Q: What does r²SCAN give for HfPdNiAl (P-6m2)?
A: The volume is 15.6 Å³ per atom.

Q: What does r²SCAN give for BaSr3SnS5 (Cm)?
A: The mean distance from Sr to its 6 nearest neighbours is 3.034 Å and the mean distance from Ba to its 6 nearest neighbours is 3.115 Å.

Task: estimate the LDA result for a niobium substitutional on titanium (site 1 of 3) in Ti₅Li₄O₁₂ (C2/c) (1 in 10).
Answer: calculated widest gap near the Fermi level 2.664 eV and calculated gap between filled and empty levels 0.000 eV
As measured, Ti5Li4O12 (alloy, Fd-3m) has a band gap of 3.14 eV (film, 295 K, spectroscopic ellipsometry).

Q: What does r2SCAN+rVV10 give for a titanium substitutional on chromium in CrHf₂Si₂ (P4/mbm) (1 in 6)?
A: The density of states within about 0.4 eV of the Fermi level is 0.455 states/eV per atom.

Q: What does r²SCAN give for a tin substitutional on aluminum (next to 6 Al, 3 Hf and 3 Ti) in Al₂Ti₄HfC₃ (R3m) (1 in 8)?
A: The density of states within about 0.4 eV of the Fermi level is 0.307 states/eV per atom.

Task: estimate the HISS result for a (110)-oriented surface of In₂ZnZr₃ (P4/mmm) (4.4 Å film).
Answer: calculated band gap 0.00 eV

Q: What does r²SCAN give for a (101̄0) slab of Pt₂Fe (about 13 Å thick, with Cr for the outermost Fe)?
A: The magnetic moment is 1.36 μB per atom.

Q: What does HSE give for Pu2SbP (P4/mmm) (remark: doubtful: it includes the strain energy of another functional's geometry)?
A: The energy of mixing from PuSb and PuP in the Fm-3m structure is -28.53 meV/atom.

Task: estimate the HSE result for a (001)-oriented surface of Cu₈Co (I4/mmm) (7.1 Å film).
Answer: density of states within about 0.2 eV of the Fermi level 0.276 states/eV per atom, spin polarisation near the Fermi level 2.88 % and largest spin moment on one atom 1.984 μB

Q: What does r²SCAN give for a (001)-oriented surface of VAgSrTe₃ (P2₁/m) (9.4 Å film)?
A: The density of states within about 0.2 eV of the Fermi level is 0.392 states/eV per atom, the spin polarisation near the Fermi level is 99.81 % and the largest spin moment on one atom is 2.303 μB.

Task: estimate the r²SCAN result for In substituting for Ge in MgLa2GeO6 (R-3) (1 in 4).
Answer: net spin moment of the cell 1 μB and largest spin moment on one atom 0.069 μB

Q: What does r2SCAN+SOC give for Y2ScN3 (P-3m1)?
A: The hole mass (harmonic mean over directions) is 0.392 m_e.

Task: estimate the TASK result for a neutral arsenic vacancy (next to 4 Al) in Al₃GaPAs₃ (Pmm2) (32-atom cell).
Answer: calculated widest gap near the Fermi level 1.152 eV and calculated gap between filled and empty levels 0.162 eV

Task: estimate the r²SCAN result for a tellurium substitutional on antimony (site 3 of 3) in Ga₆PAs₂Sb₃ (P1) (1 in 6).
Answer: calculated gap between filled and empty levels 0.000 eV

Q: What does r²SCAN give for a neutral Al vacancy in Mg2TaAlB8 (P6/mmm) (48-atom cell)?
A: The density of states within about 0.4 eV of the Fermi level is 0.190 states/eV per atom.

Task: estimate the r²SCAN result for a zinc substitutional on copper in Cu₄IrNb (F4̄3m) (1 in 16).
Answer: lattice constant a 6.729 Å, mean distance from the doped site to its 6 nearest neighbours 2.384 Å and change in volume per atom 0.527 %

Task: estimate the optB88-vdW result for a bromine substitutional on chlorine in NaO₂Cl (C2/c) (1 in 6).
Answer: calculated widest gap near the Fermi level 2.310 eV and calculated gap between filled and empty levels 2.310 eV

Q: What does PET-OMat-S (machine-learned potential) give for a hafnium substitutional on zirconium in Zr₃MgN (Pm3̄m) (1 in 24)?
A: The substitution energy is 0.11 eV.

Q: What does vdW-DF-cx give for a neutral native selenium interstitial in VWS₃Se (P3m1) (36-atom cell)?
A: The density of states within about 0.4 eV of the Fermi level is 0.383 states/eV per atom, the spin polarisation near the Fermi level is -9.09 %, the net spin moment of the cell is 3.603 μB and the largest spin moment on one atom is 0.524 μB.

Q: What does HSE give for SrCaZnS3 (Cmcm)?
A: The onset of strong absorption (10 per μm) is 4.710 eV, the reflectance at 589 nm is 14.92 %, the refractive index at 589 nm is 2.259, the extinction coefficient at 589 nm is 0.000, the refractive index at 193 nm is 2.645 and the extinction coefficient at 193 nm is 1.726.

Task: estimate the r2SCAN+rVV10 result for a (001)-oriented surface of NiTaB (Cmcm) (9.1 Å film).
Answer: work function 4.51 eV

Task: estimate the optPBE-vdW result for a lithium substitutional on magnesium (next to 2 Ca and 10 Mg) in HfMg₁₄Ca (P6̄m2) (1 in 28).
Answer: density of states within about 0.4 eV of the Fermi level 0.561 states/eV per atom

Task: estimate the HSE result for Ni₁₅CoMn₄ (P4/mmm) (remark: doubtful: it includes the strain energy of another functional's geometry).
Answer: formation energy -0.22 eV per atom

Q: What does r²SCAN give for a (100)-oriented surface of In₂CuPd₈ (C2/m) (6.7 Å film)?
A: The density of states within about 0.2 eV of the Fermi level is 0.624 states/eV per atom.